DFT results

crystal	space group	system	method	remark	result	observed
B2NP	I-42d	-	SOGGA11	-	volume per atom 8.4 Å3/atom	-
BiIn2SbSe4	P2/m	biaxial ε∥ = +1.6%, (001) plane	vdW-DF2	-	strain energy 2.781 meV/atom; average in-plane stress (σxx + σyy)/2 (tensile > 0) 0.846 GPa	-
β-Si3N4	-	-0.75% [11-20] uniaxial strain	r2SCAN+D3(BJ)	-	direction-averaged optical dielectric constant 4.002; directionally averaged long-wavelength refractive index 2.000	unstrained Si3N4 (P63/m): electronic permittivity = 4; unstrained Si3N4 (β, P63/m): refractive index = 2.05 (at 589 nm, in the basal plane)
Hf-Ti-Mn-Al compound Hf2TiMnAl3	P6mm	+1% [11-20] uniaxial strain	r2SCAN	doubtful; without LO-TO splitting	ω_max(Γ) 468 cm^-1	-
lithium aluminum tin oxide (LiAlSn2O6)	R3	-	rigid-ion Morse (force field)	-	volume per atom 10.6 Å3/atom	-
ThOHCl	R-3m	-	vdW-DF2	-	min. optical phonon freq. at Γ (imag. as negative) 62.17 cm^-1	-
SiH3I	Cmc21	at 4 GPa	MACE-MPA-0+D3(BJ) (machine-learned potential)	-	min. optical phonon freq. at Γ (imag. as negative) 42.79 cm^-1	-
silver magnesium gallium oxide (AgMg2GaO4)	I-42m	under +3.38% shear between [001] and [100]	HSE06	-	average nearest-neighbor distance 1.942 Å; minimum distance from O to its nearest neighbors 1.849 Å; longest O–X distance (X = first-shell neighbor) 2.003 Å	-
wurtzite BeO	P63mc	+2% uniaxial strain along [1-100]	evGW0@r2SCAN	-	theoretical bandgap 11.02 eV	unstrained BeO (bromellite, P63mc): band gap = 10.2 eV
Hf2SnGeO8	C222	-	evGW0@PBEsol	-	theoretical minimum vertical band gap 5.190 eV	-
Sn5GeSiC3	Cm	-	HSE06	-	DOS within ~0.4 eV of EF 0.059 states/eV per atom; formation energy referenced to the Imm2 phases of Sn5GeSi4 and Sn5GeC4 91.25 meV/atom	-
Pd-Pt-Fe compound PdPt5Fe2	I4/mmm	-	BEEF-vdW	not the ground state	volume per atom 15.2 Å3/atom	-
Bi6S2Se2Te5	C2/m	-	HISS	-	theoretical bandgap 1.08 eV	-
In2GaAuO6	P-1	-	r2SCAN	-	mass per unit volume 8.507 g/cc; average nearest-neighbor distance 2.011 Å; length of lattice vector a 3.235 Å; b-axis lattice constant 5.326 Å; lattice constant c 6.859 Å; average distance from the Ga site to its 6 nearest neighbors 2.040 Å	-
Bi2Si2O7	C2/m	-	PBEsol+D3(BJ)	-	theoretical minimum vertical band gap 2.384 eV	-
Pb5SSe4	R3m	-	HISS	-	theoretical bandgap 1.54 eV	-
Mg3Hf5ZrN3	Cm	-	PBEsol	-	B0 111 GPa	-
lanthanum oxide (LaO2)	P-1	-	optB88-vdW	-	DOS within ~0.2 eV of EF 0.743 states/eV per atom	-
SnHgCuAgTe4	I-4	at 4 GPa	HSE12s	-	theoretical minimum vertical band gap 0.476 eV	-
strontium copper phosphide (SrCu4P2)	R-3m	-	r2SCAN	-	volume per atom 15.6 Å3/atom	-
scandium indium aluminum nitride (ScInAl2N4)	C2/m	biaxial ε∥ = -1%, (001) plane	PBEsol on HSE06 bands+SOC	-	electron mobility (directional average, 300 K) 190.2 cm²/Vs; electron mobility (strain-plane average, 300 K) 247.5 cm²/Vs; 300 K electron mobility, perpendicular to the plane of strain 75.63 cm²/Vs; p-type carrier mobility at room temperature (orientational average) 45.64 cm²/Vs; average hole drift mobility in the plane of strain at room temperature 60.58 cm²/Vs; p-type carrier mobility at room temperature, perpendicular to the plane of applied strain 15.76 cm²/Vs	-
Sc-Ir-Sn compound Sc2IrSn	P4/mmm	-	PBEsol	-	ΔHf -0.81 eV atom⁻¹	-
ruthenium aluminum oxide (RuAlO4)	P21/c	-	PBEsol	-	DOS within ~0.4 eV of EF 0.560 states/eV per atom; near-EF spin polarization -17.78 %; VRH shear modulus G 111.8 GPa; E_Hill 290.2 GPa; maximum site-projected spin moment 0.390 μB; VRH Poisson's ratio 0.298	-
CsAuZnTe2	Cmme	-	PBEsol	-	ε(0) 12.8	-
CsHF	C2/m	at 3 GPa	SOGGA	-	theoretical minimum vertical band gap 5.513 eV	-
Ge2S3Se	Pm	ε_biax = +2% in the (100) plane, all other strains zero	rVV10	-	min. optical phonon freq. at Γ (imag. as negative) 82.27 cm^-1	-
RuCu4Al5	P4/mmm	-	optB88-vdW	doubtful: it includes the strain energy of another functional's geometry	ΔHf -0.29 eV atom⁻¹	-
hafnium tantalum fluoride (HfTaF6)	Fm-3m	at the lattice parameters of HfVF6	HSE06	doubtful: a missing or small moment may come from starting with too little spin, or none; without LO-TO splitting	ω_max(Γ) 979 cm^-1	-
lithium indium ruthenium hydride (LiInRuH6)	P312	-	PBEsol+DMFT	-	theoretical bandgap 1.84 eV	-
wurtz-stannite Cu2MgSiSe4	-	under +2.25% shear between [010] and [100]	optB88-vdW	-	strain energy 0.702 meV/atom; shear stress τ 0.423 GPa	-
Ti-Rh compound TiRh4	I4/m	-	mBEEF	-	DOS within ~0.2 eV of EF 0.681 states/eV per atom	-
CdKSbCl6	P312	-	PET-OMAD-S (machine-learned potential)	-	ΔHf -1.23 eV atom⁻¹	-